Task: estimate the GGA-PBEsol result for In₄Hg₄Sr₃Ba (Pm, #6) (in the BaSr₃Zn₄In₄ lattice).
Answer: calculated energy gap 0.00 eV

Q: What does r²SCAN give for PtCuRu₂O₈ (Immm, #71) (under biaxial strain of -1% in the (100) plane)?
A: The a-axis lattice constant is 6.285 Å, the b is 6.211 Å, the lattice parameter c is 6.320 Å, the density ρ is 7.926 g/cm³, the average nearest-neighbour interatomic distance is 1.907 Å and the shortest O–neighbor distance in the first coordination shell is 1.859 Å.

Task: estimate the AM05 result for CaSrBa₂ (P4mm, #99).
Answer: atomic volume 50.2 Å^3/atom

Task: estimate the r2SCAN+D3(BJ) result for BaBi2O4 (C2/m) (at 6 GPa).
Answer: atomic volume 16.7 Å^3/atom

Q: What does HSE give for tetragonal silver gallium disulfide (-1.5% strain applied along the [001] axis)?
A: The atomic volume is 21.7 Å^3/atom.
When unstrained AgGaS2 (I-42d) is measured, the volume is 21.15 Å³/atom (diffraction).

Task: estimate the GGA-PBEsol result for Zn₂HgMg₂Se₅ (R3m, #160).
Answer: K_0 54 GPa

Q: What does GGA-PBEsol give for Bi12SnO20 (I23) (-1.2% uniaxial strain along [111])?
A: The energy difference ΔE with respect to the unstrained lattice is 0.504 meV atom⁻¹ and the uniaxial stress σ (positive in tension) is -0.836 GPa.

Task: estimate the r2SCAN+D3(BJ) result for PtHfS₂Se₂ (P3m1, #156).
Answer: lowest zone-centre optic mode frequency (negative when imaginary) 24.70 cm^-1

Q: What does r²SCAN give for Ac₂CdO₄ (I4/mmm, #139)?
A: The atomic volume is 16.8 Å^3/atom.

Q: What does GFN1-xTB (tight binding) give for spinel zinc gallium oxide (Fd3̄m, #227) (remark: without LO-TO splitting)?
A: The highest optical phonon frequency at Γ is 508 cm^-1.
As measured, ZnGa2O4 (Fd-3m) has a highest zone-centre phonon of 714 cm⁻¹ (Raman).

Q: What does WC give for CaMg2Al6C6 (P-31m)?
A: The reciprocal of the direction-averaged inverse hole effective mass is 0.653 m0.

Task: estimate the GGA-PBEsol result for Ba3As2O8 (R-3m).
Answer: lowest zone-centre optic mode frequency (negative when imaginary) 38.86 cm^-1, average electronic part of the relative permittivity 3.603, orientationally averaged refractive index in the long-wavelength limit 1.898 and birefringence (n_e − n_o) 0.022